Calculated properties

monoclinic BiSb3Se2Te4 [Cm]
functional: PBEsol
bulk elastic modulus: 34 GPa

LiRh2As [Fm-3m], (110) surface, 4.1 Å film
functional: r2SCAN+rVV10
electronic DOS in a window of about ±0.2 eV centered on the Fermi energy: 0.644 states/eV per atom

monoclinic HfTiO4 (hafnium titanate) [P21], (001) facet, 10.2-Å-thick slab
functional: PBEsol
electron affinity χ: 1.68 eV

MgZnO2, (110) film, about 8 Å thick ({100} on the underlying cubic axes), with Be for the outermost Zn
functional: PBEsol
ionisation energy: 5.59 eV

MgZnW2O8 [P2], neutral O interstitial, 24-atom cell
functional: HSE06@PBE
calculated largest energy gap near the Fermi level: 4.561 eV
calculated occupied-unoccupied gap: 4.561 eV

PbCl2-type thorium disulphide, As(S) center (12-fold site), 1 out of 16
functional: r2SCAN+D3(BJ)
remark: doubtful
net spin magnetic moment per cell: 0.112 μ_B
maximum spin magnetic moment on a single atom: 0.040 μ_B

rhombohedral WSSe [R3m]
functional: PBE+D3(BJ)
mean atomic volume: 18.6 Å^3/atom

rhombohedral InAlO3(11-20) surface [R3c], 7.8-Å-thick slab
functional: PBE+D3
electron affinity χ: 4.98 eV

grattarolaite (Fe3PO7)
functional: PBE+U
remark: not the ground state
maximum spin magnetic moment on a single atom: 4.280 μ_B
experiment: ordered moment = 4.3 μB (rhombohedral, non-centrosymmetric, powder, for Fe)

trigonal TaWS3Se [P3m1], P(Se) center (next to 3 W), 1 out of 6
functional: r2SCAN+D3(BJ)
unit-cell edge length a: 3.279 Å
cell length c: 24.78 Å
mean dopant–neighbour distance over the 3 closest atoms: 2.411 Å
relative change in mean atomic volume: -0.293 %

orthorhombic Li2TaNbO6 [Amm2]
functional: MACE-MPA-0 (machine-learned potential)
remark: without LO-TO splitting
highest phonon wavenumber at q = 0 (without LO–TO splitting): 821 1/cm

hcp hafnium metal(11-20) surface [P63/mmc], 9.6-Å-thick slab
functional: PBEsol
remark: doubtful: it includes the strain energy of another functional's geometry
surface energy σ: 2.03 J/m²